{"compound": "CoRhSe4", "space_group": "P2/m", "method": "r2SCAN+rVV10", "volume [Å³/atom]": 19}
{"compound": "Pu3NH5", "space_group": "C2/c, #15", "method": "r2SCAN meta-GGA", "volume [Å³/atom]": 13}
{"compound": "Zr2GeSiTe2", "space_group": "P-4m2, #115", "method": "r2SCAN+rVV10", "volume [Å³/atom]": 23}
{"compound": "CrPt9Al2", "space_group": "P4/mmm, #123", "method": "r2SCAN meta-GGA", "volume [Å³/atom]": 15}
{"compound": "ScZn2In", "space_group": "Amm2, #38", "method": "r2SCAN meta-GGA", "volume [Å³/atom]": 18}
{"compound": "CsIn2I3", "space_group": "C2/c", "method": "r2SCAN+rVV10", "volume [Å³/atom]": 46}
{"compound": "YAg2GeSe4", "space_group": "Cm, #8", "method": "r2SCAN meta-GGA", "volume [Å³/atom]": 23}
{"compound": "HTB-FeF3", "space_group": "Cmcm, #63", "method": "r2SCAN+U", "volume [Å³/atom]": 15, "experiment": "FeF3 (R-3c): volume = 12.98 Å³/atom (diffraction)"}
{"compound": "TlHgGaCl4", "space_group": "C2/m", "method": "r2SCAN+rVV10", "volume [Å³/atom]": 34}
{"compound": "Ti5Ru4In", "space_group": "P4/mmm, #123", "method": "r2SCAN meta-GGA", "volume [Å³/atom]": 15}
{"compound": "TlI", "space_group": "Fm-3m, #225", "method": "r2SCAN+rVV10", "volume [Å³/atom]": 42, "experiment": "TlI (Pm-3m): volume = 36.99 Å³/atom (diffraction)"}
{"compound": "HfMnFe", "space_group": "Imma, #74", "method": "r2SCAN meta-GGA", "volume [Å³/atom]": 15}
{"compound": "K4CdBi2", "space_group": "C2221, #20", "method": "r2SCAN+rVV10", "volume [Å³/atom]": 42}
{"compound": "La3CuO", "space_group": "Cmcm, #63", "method": "r2SCAN meta-GGA", "volume [Å³/atom]": 24}
{"compound": "HoTl", "space_group": "Pm-3m, #221", "method": "r2SCAN meta-GGA", "volume [Å³/atom]": 26, "experiment": "volume = 26.05 Å³/atom (diffraction)"}
{"compound": "Rb2BaPuF8", "space_group": "I-4m2", "method": "r2SCAN+U", "volume [Å³/atom]": 19}
{"compound": "WRh2Ir", "space_group": "Ama2, #40", "method": "r2SCAN meta-GGA", "volume [Å³/atom]": 14}
{"compound": "Na3Mg2WO6", "space_group": "C2/m, #12", "method": "r2SCAN+U", "volume [Å³/atom]": 11}
{"compound": "Sr2AgAu4Si3", "space_group": "P-4m2", "method": "r2SCAN meta-GGA", "volume [Å³/atom]": 21}
{"compound": "CePrBr5", "space_group": "P21/m", "method": "r2SCAN+rVV10", "volume [Å³/atom]": 31}
{"compound": "CsCuOsBr6", "space_group": "P312, #149", "method": "r2SCAN+rVV10", "volume [Å³/atom]": 34}
{"compound": "Tl2CaCdF6", "space_group": "P4/mmm", "method": "r2SCAN meta-GGA", "volume [Å³/atom]": 17}
{"compound": "RbNa2PdO2", "space_group": "Pnnm, #58", "method": "r2SCAN meta-GGA", "volume [Å³/atom]": 19}
{"compound": "C6H9ClN2", "space_group": "P-1, #2", "method": "r2SCAN+rVV10", "volume [Å³/atom]": 9, "experiment": "volume = 10.30 Å³/atom (296 K, diffraction)"}